rev-vdW-DF2 gives Sn$_2$Sr$_2$As$_3$Cl$_3$ (#8) ((100) biaxial strain, ε = -2.25%) a volume of 27.0 Å³ per atom. PBE predicts that platinum ruthenium nickel silicide (PtRuNi$_2$Si$_4$) (#6) has a volume of 13.4 Å³ per atom. PET-OMat-S (machine-learned potential) gives HgAs$_2$O$_6$ (#162) ((0001) biaxial strain, ε = +0.75%) a volume of 12.2 Å³ per atom. In the lab, unstrained HgAs2O6 (P-31m) shows a volume of 11.28 Å³/atom (293 K, diffraction). PBE gives ordered GaAl$_{0.5}$In$_{0.5}$O$_3$ (R3) (remark: without LO-TO splitting) an ω$_{max}$(Γ) of 645 cm-1. PBE gives Ni$_2$LuB (#180) a calculated k-mesh bandgap (can be wider than the actual bandgap, values under 0.1 eV given as 0) of 0.00 eV. PBE predicts that Sc2CaTiO6 (R3) has a hole conductivity effective mass (directional harmonic mean) of 2.009 m_e. HSE06@PBE gives Ag$_2$O$_3$ (#43) (ε_[001] = +1.6%, uniaxial) a calculated direct band gap of 1.884 eV. PBE0 gives AlGaNP (#160) (at a pressure of 10 GPa) a calculated E$_{gap}$ of 0.94 eV. PBEsol gives SnPdNiAu (#156) ((11$\bar{2}$0) biaxial strain, ε = -1%) a volume of 17.6 Å³ per atom. PBE predicts that VTi$_2$WO$_8$ (#47) (remark: doubtful) has a maximum local spin moment of 1.277 Bohr magnetons. PBE gives Hg2ZnTe3 (C2) a Debye temperature Θ$_D$ from the average sound velocity of 125.5 K. MACE-MPA-0 (machine-learned potential) gives cubic ZrBaO$_3$ (#221) (Amm2 symmetry before relaxation) a Hill-averaged Poisson ratio of 0.260, a longitudinal wave speed c$_L$ in a polycrystal of 6.654 km s⁻¹, a transverse wave speed c$_T$ in a polycrystalline solid of 3.789 km s⁻¹ and a Debye temperature Θ$_D$ from the average sound velocity of 503.7 K. As measured, it has a Poisson's ratio of 0.237 (polycrystal, 96% dense, 298 K) and a Debye temperature of 544 K (from elastic constants, ultrasonic pulse echo). LDA gives CdSbSnI (#59) (at a pressure of 1.5 GPa) a density of electronic states g(E) within roughly 0.2 eV on either side of the Fermi level of 0.371 states/eV per atom. r2SCAN gives SnSi$_4$Ge$_5$ (#44) ((001) biaxial strain, ε = +1%) a distance from silicon to the furthest atom in its first coordination sphere of 2.439 Å and a perpendicular strain ε$_⊥$ along the (001) normal of -0.720 %. PBE predicts that alpha-quartz SiO$_2$ ((0001) biaxial strain, ε = +1.2%) has a static k value of 4.5. Measurements on unstrained SiO2 (α-quartz, P3121) find a static permittivity of 4.6 (single crystal). PET-OMat-S (machine-learned potential) gives MgAl2O4 (Imma) (remark: without LO-TO splitting) an ω$_{max}$(Γ) of 738 cm-1. Measurements on MgAl2O4 (cubic spinel, Fd-3m) find a highest zone-centre phonon of 782 cm⁻¹ (single crystal, Raman spectroscopy). rev-vdW-DF2 gives a sheet of BN (+1% biaxial strain in its plane) a frequency of the lowest Γ-point optical mode (negative values denote imaginary frequencies) of 806.8 cm-1. GFN1-xTB (tight binding) gives SnGeSi$_4$ (#156) (ε_[1$\bar{1}$00] = +0.75%, uniaxial) a volume of 23.9 Å³ per atom. HSE06 predicts that GeSi$_5$C$_6$ (#157) ((10$\bar{1}$0) biaxial strain, ε$_∥$ = +1%, ε$_⊥$ = 0) has a calculated E$_{gap}$ of 3.22 eV. r2SCAN gives AlIn$_3$N$_4$ (#6) (ε_[100] = -1%, uniaxial) a volume of 14.1 Å³ per atom. PET-OMat-S+D3(BJ) (machine-learned potential) gives NaCl (#216) an E$_{form}$ of -1.95 eV per atom. Experimentally, NaCl (phase not stated) has a formation enthalpy of -411.15 kJ/mol (from reaction enthalpies via Hess's law). PBEsol predicts that Sn$_3$CuAu$_2$ (#167) (at a pressure of 3 GPa) (remark: doubtful: the average over energy may be far from the value at the Fermi level itself, and can even change the other way) has a density of electronic states g(E) within roughly 0.4 eV on either side of the Fermi level of 0.338 states/eV per atom. LDA predicts that HgZnI$_4$ (#115) (ε_[100] = -0.8%, uniaxial) has a strain-induced change in total energy of 0.238 meV atom⁻¹ and a uniaxial tensile stress (negative in compression) of -0.272 GPa. LDA gives Al$_4$P$_3$As (#6) (remark: doubtful) an effective mass of electrons of 0.32 m_e. LDA (VWN) gives Bi$_2$Cd$_2$Se$_5$ (#164) (remark: doubtful: the gap is so narrow that the bands may be inverted) an effective mass of electrons of 0.08 m_e. PBE0 gives PbTiSr$_2$O$_6$ (#123) a calculated direct band gap of 2.686 eV. MACE-MPA-0+D3(BJ) (machine-learned potential) predicts that Al$_2$GaInSe$_6$ (#146) (remark: without LO-TO splitting) has an ω$_{max}$(Γ) of 275 cm-1. PBE0 predicts that Al$_2$GaSb$_3$ (#119) (ε_[001] = +1%, uniaxial) has a calculated E$_{gap}$ of 2.12 eV. PET-MAD-S 1.6 (machine-learned potential) gives Ga$_2$SbAs (#156) a volume of 25.8 Å³ per atom. LDA gives SnHgS$_3$ (#148) a hole conductivity effective mass (directional harmonic mean) of 0.389 m_e. r2SCAN predicts that Al$_3$PAsSb (#156) ((0001) biaxial strain, ε = -4.5%) (remark: doubtful: the gap is so narrow that the bands may be crossed or inverted) has a calculated direct band gap of 1.127 eV. PBEsol predicts that Au$_2$Mn (#139) ((001) biaxial strain, ε$_∥$ = +3%, ε$_⊥$ = 0) has a magnetic moment of 1.36 Bohr magnetons per atom. In experiments on unstrained Au2Mn (tetragonal, I4/mmm), the saturation moment per atom is 1.16 μB (in a saturating field, field-induced ferromagnetic state, extrapolated to infinite field and 0 K, magnetization).